Compound & Symmetry & Case & Theory & Remark & Result & measured \\
\hline
ZnRhHfSc & P4mm & - & LDA (VWN) & doubtful & near-Fermi-level density of states (DOS, window half-width ≈ 0.2 eV) 0.848 states/eV per atom; mean Fermi velocity ⟨v_F⟩ 2.888 10⁵ m/s & - \\
ordered AlP0.6As0.4 & R3m & biaxially strained by +2.4% in the (0001) plane & SCAN0 & - & calculated minimum direct band gap 3.668 eV & - \\
Al2In3As3Sb2 & R3m & - & PET-OMat-S+D3(BJ) (machine-learned potential) & without LO-TO splitting & maximum zone-center phonon frequency (no LO-TO splitting) 356 cm^-1 & - \\
HfPbO3 & C2/m & - & MACE-MPA-0+D3(BJ) (machine-learned potential) & - & V/N 15.3 Å³/atom & HfPbO3 (Pbam): volume 13.97 Å³/atom (diffraction) \\